{"compound": "Ag2CdSiS4", "space_group": "I-42m, #121", "method": "hybrid DFT (HSE06)", "calculated minimum vertical gap between the valence and conduction bands [eV]": 2.25, "measured": "Ag2CdSiS4 (Pmn21): band gap = 2.56 eV (powder, diffuse reflectance)"}
{"compound": "NaCaLuF6", "space_group": "P3, #143", "method": "HSEsol", "calculated minimum vertical gap between the valence and conduction bands [eV]": 9.80, "density ρ [g/cm3]": 5.59, "energy above the lowest-energy combination of other phases [meV/atom]": -3}
{"compound": "BaBS3", "space_group": "P21/c, #14", "method": "DFT (r2SCAN)", "calculated minimum vertical gap between the valence and conduction bands [eV]": 2.79}
{"compound": "LaSbO4 (lanthanum orthoantimonate)", "space_group": "Cmc21, #36", "system": "no spin", "method": "DFT (r2SCAN)", "calculated minimum vertical gap between the valence and conduction bands [eV]": 3.27}
{"compound": "ordered Sn0.25Ge0.75O2", "space_group": "Immm, #71", "method": "hybrid DFT (HSE06)", "calculated minimum vertical gap between the valence and conduction bands [eV]": 3.37, "density ρ [g/cm3]": 6.45, "energy above the lowest-energy combination of other phases [meV/atom]": 42}
{"compound": "KLaSiS4", "space_group": "P21", "method": "hybrid DFT (HSE06)", "calculated minimum vertical gap between the valence and conduction bands [eV]": 3.89, "calculated E_g^SOC [eV]": 3.80, "density ρ [g/cm3]": 2.96, "energy above the lowest-energy combination of other phases [meV/atom]": -52, "measured": "KLaSiS4 (monoclinic): density = 3.127 g/cm³ (single crystal, from X-ray cell)"}
{"compound": "Ba2Zn2(PO4)2(TeO3)", "space_group": "P21/c, #14", "method": "hybrid DFT (HSE06)", "calculated minimum vertical gap between the valence and conduction bands [eV]": 5.68}
{"compound": "Tb2Ti2O5S2", "space_group": "I4/mmm", "method": "hybrid DFT (HSE06)", "remark": "4f levels left out", "calculated minimum vertical gap between the valence and conduction bands [eV]": 1.91, "calculated E_g^SOC [eV]": 1.84}
{"compound": "SrBe2As2", "space_group": "I4/mmm", "method": "r2SCAN+rVV10", "calculated minimum vertical gap between the valence and conduction bands [eV]": 1.07}
{"compound": "Sr3Bi2Te2S4", "space_group": "R-3m", "method": "hybrid DFT (HSE06)", "calculated minimum vertical gap between the valence and conduction bands [eV]": 1.45}
{"compound": "Ti3GeO8", "space_group": "P2/m", "method": "hybrid DFT (HSE06)", "calculated minimum vertical gap between the valence and conduction bands [eV]": 3.19, "calculated E_g^SOC [eV]": 3.19}
{"compound": "Ra3Lu4O9", "space_group": "R-3, #148", "method": "hybrid DFT (HSE06)", "calculated minimum vertical gap between the valence and conduction bands [eV]": 4.62}
{"compound": "SrHf(BO3)2", "space_group": "R-3", "method": "hybrid DFT (HSE06)", "calculated minimum vertical gap between the valence and conduction bands [eV]": 7.18}
{"compound": "BaSiO3 (barium metasilicate)", "space_group": "R-3m, #166", "method": "hybrid DFT (HSE06)", "calculated minimum vertical gap between the valence and conduction bands [eV]": 5.59, "calculated E_g^SOC [eV]": 5.32}
{"compound": "Cs2NbSCl5", "space_group": "I4mm, #107", "method": "hybrid DFT (HSE06)", "calculated minimum vertical gap between the valence and conduction bands [eV]": 3.06}
{"compound": "YInSe2", "space_group": "R-3m, #166", "method": "hybrid DFT (HSE06)", "calculated minimum vertical gap between the valence and conduction bands [eV]": 2.06}
{"compound": "PtGeS", "space_group": "Pca21", "method": "hybrid DFT (HSE06)", "calculated minimum vertical gap between the valence and conduction bands [eV]": 1.96, "calculated E_g^SOC [eV]": 1.39}
{"compound": "Te2SeO7", "space_group": "Pmn21, #31", "method": "hybrid DFT (HSE06)", "calculated minimum vertical gap between the valence and conduction bands [eV]": 4.70, "calculated E_g^SOC [eV]": 4.48}
{"compound": "perovskite yttrium chromite", "method": "hybrid DFT (HSE06)", "calculated minimum vertical gap between the valence and conduction bands [eV]": 4.51, "density ρ [g/cm3]": 5.78, "energy above the lowest-energy combination of other phases [meV/atom]": -47, "measured": "density = 5.746 g/cm³ (perovskite, from unit-cell volume)"}
{"compound": "melilite-type Ca2ZnGe2O7", "method": "hybrid DFT (HSE06)", "calculated minimum vertical gap between the valence and conduction bands [eV]": 4.92, "calculated E_g^SOC [eV]": 4.91}
{"compound": "Ca2BiO2(AsO4)", "space_group": "Cmc21, #36", "method": "hybrid DFT (HSE06)", "calculated minimum vertical gap between the valence and conduction bands [eV]": 4.59, "density ρ [g/cm3]": 5.13, "energy above the lowest-energy combination of other phases [meV/atom]": -26}
{"compound": "orthorhombic antiperovskite Ca3SiO", "space_group": "Pnma, #62", "method": "hybrid DFT (HSE06)", "calculated minimum vertical gap between the valence and conduction bands [eV]": 0.57, "measured": "band gap = 0.87 eV (powder, diffuse reflectance)"}
{"compound": "γ-Fe2WO6", "method": "r2SCAN+U", "calculated minimum vertical gap between the valence and conduction bands [eV]": 2.04, "calculated E_g^SOC [eV]": 2.03}
{"compound": "In4TiO8", "space_group": "C2/m, #12", "method": "hybrid DFT (HSE06)", "calculated minimum vertical gap between the valence and conduction bands [eV]": 3.24, "density ρ [g/cm3]": 5.82, "energy above the lowest-energy combination of other phases [meV/atom]": 107}
{"compound": "BaGeMoO6", "space_group": "Fddd, #70", "method": "hybrid DFT (HSE06)", "calculated minimum vertical gap between the valence and conduction bands [eV]": 4.23, "calculated E_g^SOC [eV]": 4.22, "density ρ [g/cm3]": 4.56, "energy above the lowest-energy combination of other phases [meV/atom]": 137}
{"compound": "BaTi5O11 (barium pentatitanate)", "space_group": "P21/c, #14", "method": "hybrid DFT (HSE06)", "calculated minimum vertical gap between the valence and conduction bands [eV]": 4.29, "calculated E_g^SOC [eV]": 4.29}
{"compound": "Ir2SbO6", "space_group": "C2/m, #12", "method": "hybrid DFT (HSE06)", "calculated minimum vertical gap between the valence and conduction bands [eV]": 1.28}
{"compound": "dolomite-type BaTi(BO3)2", "space_group": "R-3", "method": "hybrid DFT (HSE06)", "calculated minimum vertical gap between the valence and conduction bands [eV]": 4.23, "calculated E_g^SOC [eV]": 4.23}
{"compound": "Mn3(SeO3)4", "space_group": "P-1, #2", "method": "r2SCAN+U+rVV10", "calculated minimum vertical gap between the valence and conduction bands [eV]": 0.80}
{"compound": "ordered Sr0.5Ca0.5CO3", "space_group": "Pmc21, #26", "method": "hybrid DFT (HSE06)", "calculated minimum vertical gap between the valence and conduction bands [eV]": 6.85, "calculated E_g^SOC [eV]": 6.79}
{"compound": "NbSiO4", "space_group": "Amm2", "method": "hybrid DFT (HSE06)", "calculated minimum vertical gap between the valence and conduction bands [eV]": 2.24, "calculated E_g^SOC [eV]": 1.64}
{"compound": "InGeSe3", "space_group": "P-31m, #162", "method": "HSE06+D3", "calculated minimum vertical gap between the valence and conduction bands [eV]": 1.95, "calculated E_g^SOC [eV]": 1.35, "density ρ [g/cm3]": 5.81, "energy above the lowest-energy combination of other phases [meV/atom]": -43}